Compound	Symmetry	Case	Functional	Result	expt.
NiAs<sub>2</sub>O<sub>4</sub>	P4<sub>2</sub>/mbc, No. 135	neutral v<sub>Ni</sub>	r2SCAN+U	change in total supercell magnetisation on introducing a vacancy 2.33 μ_B	-
Zn4GaAl5S12	P1	-	r2SCAN meta-GGA	self-trapping energy E<sub>ST</sub> of a hole 0.97 eV; ε<sub>STH</sub> − ε<sub>VBM</sub> 2.16 eV	-
Mg<sub>26</sub>O<sub>25</sub>	R-3, No. 148	-	r2SCAN meta-GGA	total magnetic moment per atom 0.0 μB/atom	-
Ti<sub>3</sub>TaC<sub>4</sub>	I4/mmm, No. 139	-	r2SCAN meta-GGA	total magnetic moment per atom 0.0 μB/atom	-
NaBe<sub>2</sub>BO<sub>4</sub>	I-42m, No. 121	-	r2SCAN meta-GGA	density 3.16 g cm⁻³; signed distance to the hull of all other phases (positive above) 228 meV/atom; cohesive energy 5.77 eV per atom	-
CuIr<sub>2</sub>O<sub>6</sub>(12-31)	P321, No. 150	-	r2SCAN meta-GGA	surface formation energy 1.6 J/m²	-
Ba<sub>4</sub>Y<sub>3</sub>F<sub>17</sub>	R-3, No. 148	-	r2SCAN meta-GGA	density 5.29 g cm⁻³; signed distance to the hull of all other phases (positive above) -11 meV/atom; cohesive energy 5.85 eV per atom	-
LiLu(CN<sub>2</sub>)<sub>2</sub>	Pbcn, No. 60	-	r2SCAN+rVV10	density 4.44 g cm⁻³; cohesive energy 6.00 eV per atom	-
V<sub>3</sub>Ni<sub>13</sub>Cu<sub>2</sub>(1 5 1)	Cmmm, No. 65	-	r2SCAN meta-GGA	surface formation energy 2.6 J/m²	-
NbOsBe<sub>2</sub>	Fm-3m, No. 225	-	r2SCAN meta-GGA	density 10.52 g cm⁻³; signed distance to the hull of all other phases (positive above) 356 meV/atom; cohesive energy 5.66 eV per atom; Fermi-level density of states 0.29 per eV per atom	-
ordered ZrGe<sub>0.75</sub>Si<sub>1.25</sub>(2 1 3)	Amm2, No. 38	-	r2SCAN meta-GGA	surface formation energy 1.4 J/m²	-
garnet-type Ca<sub>3</sub>Zn<sub>3</sub>Te<sub>2</sub>O<sub>12</sub>	-	-	DD-r2SCANH with spin-orbit coupling	calculated band gap 5.6 eV	-
W3Ni4Pd4	C2/m	(20-1) surface, no spin	r2SCAN meta-GGA	vacuum work function 4.6 eV	-
K<sub>2</sub>Pb<sub>2</sub>O<sub>3</sub>	I2<sub>1</sub>3, No. 199	-	vdW-DF-cx	average volume per atom 21 Å³/atom	volume 21.31 Å³/atom (diffraction)
LiCuSi<sub>2</sub>B<sub>12</sub>(1 0 0)	P-1, No. 2	-	r2SCAN meta-GGA	E<sub>vac</sub> − E<sub>VBM</sub> 4.6 eV	-
Rh<sub>2</sub>TlAs<sub>2</sub>	I4/mmm, No. 139	-	r2SCAN meta-GGA	density 8.71 g cm⁻³; signed distance to the hull of all other phases (positive above) 16 meV/atom; cohesive energy 4.16 eV per atom; Fermi-level density of states 0.33 per eV per atom	-
aluminium dichloride (AlCl₂)	Pnna	-	HSE06 hybrid DFT	calculated band gap 4.2 eV	-
Ru<sub>4</sub>Zn<sub>2</sub>Si<sub>3</sub>	P4/mmm, No. 123	-	r2SCAN meta-GGA	density 8.96 g cm⁻³; signed distance to the hull of all other phases (positive above) 24 meV/atom; cohesive energy 5.17 eV per atom; Fermi-level density of states 0.37 per eV per atom	-
Mg<sub>6</sub>VO<sub>8</sub>	Fm-3m, No. 225	-	r2SCAN+U	average volume per atom 10 Å³/atom	-
Y<sub>3</sub>SiN<sub>4</sub>F(1 1 2)	I4/mcm, No. 140	-	r2SCAN meta-GGA	surface formation energy 1.4 J/m²	-
Zn<sub>11</sub>VO<sub>12</sub>	R3, No. 146	-	r2SCAN meta-GGA	bulk modulus K 145 GPa	-
SrZr<sub>2</sub>N<sub>3</sub>(20-21)	P6<sub>3</sub>mc, No. 186	-	r2SCAN meta-GGA	surface formation energy 1.5 J/m²	-
Ti3NiSi3	C2/m	-	r2SCAN meta-GGA	average volume per atom 14 Å³/atom	-
Ba28In24OSe19	Cm	(001) surface	r2SCAN meta-GGA	r²SCAN adsorption energy E<sub>ads</sub> of molecularly adsorbed H<sub>2</sub> -0.09 eV	-
Cs<sub>2</sub>NaYBr<sub>6</sub>	I4/m, No. 87	-	r2SCAN+U ΔSCF	Stokes shift energy of trivalent cerium 0.10 eV	-
W<sub>3</sub>TeS<sub>5</sub>	C2/m, No. 12	-	r2SCAN+rVV10	formation enthalpy -0.8 eV per atom	-
Ni<sub>6</sub>O<sub>5</sub>	P4/mmm, No. 123	-	r2SCAN meta-GGA	average volume per atom 9 Å³/atom	-
CaTi2O5	Pmmn	-	r2SCAN meta-GGA	calculated band gap 3.5 eV	-
ZnInAsSe(11-20)	R3m, No. 160	-	r2SCAN+rVV10	surface formation energy 0.6 J/m²	-
cubic CeP<sub>2</sub>O<sub>7</sub>	-	-	r2SCAN+U	total magnetic moment per atom 0.0 μB/atom	-
sodalite-type tetracalcium trialuminate	-	-	HSE06 hybrid DFT	formation enthalpy -3.1 eV per atom	-
Mo<sub>3</sub>Pd<sub>25</sub>In<sub>4</sub>	Fm-3m, No. 225	compare: mixture	RPBE	V<sub>0</sub> (RPBE) 16.33 Å³/atom; RPBE formation energy -0.226 eV per atom; highest RPBE on-site magnetic moment 0.36 μ_B	-